DFT results

Compound  Symmetry  System  Functional  Result  experimental value
Li2PCl5  I4/m  -  SevenNet-l3i5 (machine-learned potential)  C44 6.88 GPa; ν (Hill average) 0.300; longitudinal acoustic velocity (polycrystalline average) 4.509 km s⁻¹; polycrystalline shear wave velocity 2.411 km s⁻¹; ΘD (elastic) 286.9 K  -
MoP  P-6m2  -3% isotropic strain within the (10-10) plane  vdW-DF-cx  average volume per atom 14 A^3/atom  unstrained MoP (P-6m2): volume = 14.35 Å³/atom (diffraction)
Pb3SnO  Pm-3m  -  WC  ΔHf -0.4 eV per atom  -
ReSnS2Te2  P-6m2  -  rev-vdW-DF2  mass per unit volume 7.288 g/cm³; mean nearest-neighbour distance 2.685 Å; cell parameter a 3.636 Å; c-axis length 12.42 Å; average distance from the Re site to its 6 nearest neighbors 2.707 Å  -